Q: What does r²SCAN+SOC give for the Zr-Ir compound ZrIr7 (Fm-3m)?
A: The energy of formation is -0.37 eV per atom.

Task: estimate the PBEsol result for AsAuO5Zr (C2/c).
Answer: energy of formation -1.70 eV per atom

Q: What does r2SCAN give for the La-Al compound LaAl3 (R-3m)?
A: The energy of formation is -0.43 eV per atom.
In experiments on LaAl3 (P63/mmc), the formation enthalpy is -176 kJ/mol (powder, direct calorimetry).

Task: estimate the AM05 result for Al2CNSc4 (P-3m1) (remark: doubtful: it includes the strain energy of another functional's geometry).
Answer: energy of formation -0.79 eV per atom

Q: What does PBEsol give for Eu2SeTe (Pmmn)?
A: The energy of formation is -1.88 eV per atom.

Task: estimate the PET-OMat-S (machine-learned potential) result for Zr4RuAlC2 (zirconium ruthenium aluminum carbide) (P-6m2).
Answer: energy of formation -0.59 eV per atom

Task: estimate the PET-OMat-S (machine-learned potential) result for K2CuAs (potassium copper arsenide) (Cmcm).
Answer: energy of formation -0.35 eV per atom

Q: What does r2SCAN give for Sc2MgSe4 (scandium magnesium selenide) (R3m)?
A: The energy of formation is -1.67 eV per atom.

Task: estimate the r²SCAN+D3(BJ) result for Mg5ZnO6 (magnesium zinc oxide) (P-4m2).
Answer: energy of formation -2.58 eV per atom

Task: estimate the WC result for the Nb-Pt compound Nb5Pt (Cmmm).
Answer: energy of formation -0.25 eV per atom

Task: estimate the PBEsol result for the La-Zn-Al compound LaZnAl (P-6m2).
Answer: energy of formation -0.38 eV per atom

Q: What does PET-OMat-S (machine-learned potential) give for CdLiPSe4 (I-4)?
A: The energy of formation is -0.50 eV per atom.